{"formula": "pyrite-type GeN₂", "sg": "Pa3̄", "xc": "r²SCAN", "dν/dP of the highest-wavenumber mode [cm-1/GPa]": 3.8, "−d ln ω_max/d ln V": 1.06, "γ_min for phonon modes with ω ≥ 50 cm-1": 0.77, "volumetric elastic modulus [GPa]": 274, "measured": "bulk modulus 284 GPa"}
{"formula": "tetragonal MnPd₄", "sg": "I4/m", "xc": "r²SCAN", "dν/dP of the highest-wavenumber mode [cm-1/GPa]": 3.0, "−d ln ω_max/d ln V": 2.52, "γ_min for phonon modes with ω ≥ 50 cm-1": 2.2, "volumetric elastic modulus [GPa]": 165}
{"formula": "monoclinic B₂CoO₆Sr₂", "sg": "C2/m", "xc": "r2SCAN+U", "dν/dP of the highest-wavenumber mode [cm-1/GPa]": 4.9, "−d ln ω_max/d ln V": 0.42, "γ_min for phonon modes with ω ≥ 50 cm-1": -0.14, "volumetric elastic modulus [GPa]": 106}
{"formula": "Gd5Ru2O12", "sg": "C2/m", "xc": "r²SCAN", "dν/dP of the highest-wavenumber mode [cm-1/GPa]": 5.1, "−d ln ω_max/d ln V": 1.16, "γ_min for phonon modes with ω ≥ 50 cm-1": -0.2, "volumetric elastic modulus [GPa]": 161}
{"formula": "rhombohedral La₂MgNiO₆", "sg": "R3̄", "xc": "r2SCAN+U", "dν/dP of the highest-wavenumber mode [cm-1/GPa]": 7.1, "−d ln ω_max/d ln V": 1.69, "γ_min for phonon modes with ω ≥ 50 cm-1": -1.49, "volumetric elastic modulus [GPa]": 168}
{"formula": "rock-salt ZnO", "sg": "Fm-3m", "xc": "r²SCAN", "dν/dP of the highest-wavenumber mode [cm-1/GPa]": 5.2, "−d ln ω_max/d ln V": 4.16, "γ_min for phonon modes with ω ≥ 50 cm-1": 4.16, "volumetric elastic modulus [GPa]": 193, "measured": "bulk modulus 194 GPa (powder, 300 K, high-pressure X-ray diffraction)"}
{"formula": "BaPdIrO6", "sg": "P312", "xc": "r²SCAN", "dν/dP of the highest-wavenumber mode [cm-1/GPa]": 4.7, "−d ln ω_max/d ln V": 0.64, "γ_min for phonon modes with ω ≥ 50 cm-1": -0.39, "volumetric elastic modulus [GPa]": 94}
{"formula": "monoclinic CH₄LiN₃", "sg": "P2₁/c", "xc": "r2SCAN+rVV10", "dν/dP of the highest-wavenumber mode [cm-1/GPa]": 8.6, "−d ln ω_max/d ln V": 0.08, "γ_min for phonon modes with ω ≥ 50 cm-1": -0.21, "volumetric elastic modulus [GPa]": 33}
{"formula": "delafossite CuEuO₂", "xc": "r²SCAN", "dν/dP of the highest-wavenumber mode [cm-1/GPa]": 6.5, "−d ln ω_max/d ln V": 1.06, "γ_min for phonon modes with ω ≥ 50 cm-1": 0.0, "volumetric elastic modulus [GPa]": 104}
{"formula": "L12 Rh₃Ti", "xc": "r²SCAN", "dν/dP of the highest-wavenumber mode [cm-1/GPa]": 2.4, "−d ln ω_max/d ln V": 2.80, "γ_min for phonon modes with ω ≥ 50 cm-1": 2.2, "volumetric elastic modulus [GPa]": 252}
{"formula": "hexagonal Fe₃Sc₂Si", "sg": "P6₃/mmc", "xc": "r²SCAN", "dν/dP of the highest-wavenumber mode [cm-1/GPa]": 5.9, "−d ln ω_max/d ln V": 2.03, "γ_min for phonon modes with ω ≥ 50 cm-1": 0.57, "volumetric elastic modulus [GPa]": 125}
{"formula": "tetragonal CuNi₃", "sg": "P4/mmm", "xc": "r²SCAN", "dν/dP of the highest-wavenumber mode [cm-1/GPa]": 3.0, "−d ln ω_max/d ln V": 2.08, "γ_min for phonon modes with ω ≥ 50 cm-1": 1.77, "volumetric elastic modulus [GPa]": 203}